DFT results

Compound & Space group & Case & Functional & Remark & Result & experiment \\
\hline
MgZnO2 & P-4m2 & - & GW (G0W0 from PBE) & - & calculated smallest direct gap 3.588 eV & MgZnO2 (alloy, P63mc): band gap 4.5 eV (film) \\
Ca₂PbZrO₆ & Fm3̄m & - & PBE & doubtful: it includes the strain energy of another functional's geometry & formation energy -2.28 eV/atom & - \\
zirconium silicate & P6₃mc & +1% biaxial strain in the (0001) plane & rigid-ion Morse (force field) & - & energy relative to the unstrained cell 1.968 meV/atom; mean in-plane stress, positive in tension 1.306 GPa & - \\
β-gallium(II) sulfide & - & - & PET-MAD-S 1.6+D3(BJ) (machine-learned potential) & - & volume 21.4 Å³/atom & volume 21.57 Å³/atom (diffraction) \\
rock-salt LiCl & Fm-3m & -1% uniaxial strain along [111] & r2SCAN & doubtful & lattice constant a 5.108 Å; mean distance to the nearest neighbour 2.554 Å; shortest distance from Cl to its first shell of neighbours 2.554 Å; longest distance from Cl to its first shell of neighbours 2.554 Å & unstrained LiCl (Fm-3m): a = 5.14 Å (298 K) \\
ordered Ga₀.₅Al₀.₅As & P3m1 & - & PBEsol & - & electron effective mass 0.07 m_e & - \\
HCoSe₂ & Cmcm & at 10 GPa & PBEsol & - & volume 14.6 Å³/atom & - \\
Cu2InAlO4 & Imm2 & +0.5% biaxial strain in the (100) plane & SevenNet-0+D3(BJ) (machine-learned potential) & - & volume 12.0 Å³/atom & - \\
ordered FeSn₀.₅Si₀.₅ & P6̄m2 & - & PBE & - & magnetic moment 0.71 μB/atom & - \\
Ni₃Fe & R3̄m & - & PBE & - & density of states within about 0.2 eV of the Fermi level 1.167 states/eV per atom; mean Fermi velocity 2.798 10⁵ m/s; spin polarisation near the Fermi level -68.67 %; largest spin moment on one atom 2.509 μB & Ni3Fe (phase not stated): ordered moment 2.91 μB (for Fe) \\
L12 Fe₃Ni & - & -3.6% biaxial strain in the (111) plane & PBEsol & - & lattice constant a 3.416 Å; density 9.441 g/cm³; mean distance to the nearest neighbour 2.374 Å; shortest distance from Fe to its first shell of neighbours 2.374 Å; longest distance from Fe to its first shell of neighbours 2.456 Å; strain normal to the (111) plane 1.304 % & - \\
cadmium telluride & - & -4.5% uniaxial strain along [111], other dimensions held & HSE06@PBE & - & calculated smallest direct gap 1.238 eV & unstrained CdTe (F-43m): band gap 1.44 eV \\
LaCrTeO₆ & P3̄1m & - & r2SCAN & - & magnetic moment 0.26 μB/atom & - \\
ordered In₀.₆Ga₀.₄As₀.₄Sb₀.₆ & Cm & +0.75% uniaxial strain along [100] & PBEsol & - & energy relative to the unstrained cell 0.393 meV/atom; uniaxial stress, positive in tension 0.605 GPa & - \\
BiPO4 & Cmmm & - & PET-OMAD-S (machine-learned potential) & - & volume 11.6 Å³/atom & BiPO4 (P21/m): volume 13.44 Å³/atom (diffraction) \\
Hg2SeTe & P3m1 & - & LDA & - & volume 31.0 Å³/atom & - \\
ordered ZnAl₁.₅In₀.₅Se₄ & C2 & - & PET-MAD-S 1.6 (machine-learned potential) & - & lowest optical phonon at the zone centre (negative if imaginary) 48.86 cm⁻¹ & - \\
K₄ZnBiAs & R3m & - & PBE & - & electron effective mass 0.20 m_e & - \\
gallium arsenide & Pa3̄ & on the lattice of InAs & GFN1-xTB (tight binding) & - & shear modulus (Hill average) 22.22 GPa; Young's modulus (Hill average) 55.45 GPa; elastic constant C11 68.61 GPa; elastic constant C12 20.62 GPa; elastic constant C44 21.11 GPa; Poisson's ratio (Hill average) 0.248 & unstrained GaAs (F-43m): Young's modulus 119 GPa (single crystal), Poisson's ratio 0.24; unstrained GaAs (phase not stated): shear modulus 46.6 GPa (isotropic average) \\
VCu2Ge & P4/mmm & - & r2SCAN & - & formation energy -0.06 eV/atom & - \\
TiAlO₃ & R3c & - & SevenNet-l3i5 (machine-learned potential) & - & bulk modulus 209 GPa & - \\
ordered Sn₀.₀₆₂₅Ge₀.₀₆₂₅Si₀.₈₇₅ & P4̄2m & - & PET-OMat-S (machine-learned potential) & - & lowest optical phonon at the zone centre (negative if imaginary) 87.45 cm⁻¹ & - \\
gamma-silicon nitride & Fd3̄m & +1.6% biaxial strain in the (110) plane, other dimensions held & GFN1-xTB (tight binding) & - & hole mass (harmonic mean over directions) 0.885 m_e; energy relative to the unstrained cell 8.597 meV/atom; mean in-plane stress, positive in tension 9.209 GPa & - \\
ordered W₀.₂₅Mo₀.₇₅SeTe & Imm2 & +0.75% biaxial strain in the (010) plane & rVV10 & - & electron effective mass 0.59 m_e & - \\
WP & P-6m2 & +3% biaxial strain in the (0001) plane & PBE & - & density of states within about 0.2 eV of the Fermi level 0.464 states/eV per atom; mean Fermi velocity 5.888 10⁵ m/s; energy relative to the unstrained cell 30.51 meV/atom; mean in-plane stress, positive in tension 10.58 GPa & - \\
ZrSnSSe₃ & P3m1 & - & r2SCAN & - & calculated smallest direct gap 1.195 eV & - \\
HgAsSe₂ & R3̄m & - & r2SCAN & - & formation energy -0.02 eV/atom & - \\
GeF2 & P212121 & - & rev-vdW-DF2 & - & calculated band gap 4.11 eV & - \\
ScAlO3 perovskite & Pnma & +3% uniaxial strain along [001] & PBEsol & doubtful: the differences between the cells may be largely numerical noise or rounding & electron effective mass 2.53 m_e & - \\
ScGe₂SbS₅ & P3m1 & - & rev-vdW-DF2 & doubtful & electron effective mass 0.78 m_e & - \\
Sn & Fm-3m & - & PBEsol+D3(BJ) & - & density of states within about 0.2 eV of the Fermi level 0.531 states/eV per atom; mean Fermi velocity 15.07 10⁵ m/s & - \\
TiRu₂NiSi₄ & Pm & - & r2SCAN & doubtful: the average over energy may be far from the value at the Fermi level itself, and can even change the other way & density of states within about 0.2 eV of the Fermi level 0.403 states/eV per atom & - \\